FeCoNi in Amm2, +3% biaxial strain in the (001) plane by GGA-PBEsol → calculated bandgap energy 0.00 eV
Ta3GeSn2 in P3m1 by r²SCAN → E_f 0.44 eV/atom
SbSI (antimony sulfoiodide) in P21/m, -0.5% uniaxial strain along [100] by rev-vdW-DF2 → calculated bandgap energy 1.27 eV [measured: unstrained SbSI (phase not stated): band gap = 1.84 eV (indirect, microrods)]
wurtzite ZnS in P63mc, -1.5% uniaxial strain along [1-100] by GGA-PBE (remark: without LO-TO splitting) → highest Γ-point phonon frequency 323 cm⁻¹ [measured: unstrained ZnS (F-43m): highest zone-centre phonon = 277 cm⁻¹ (Raman scattering at room temperature)]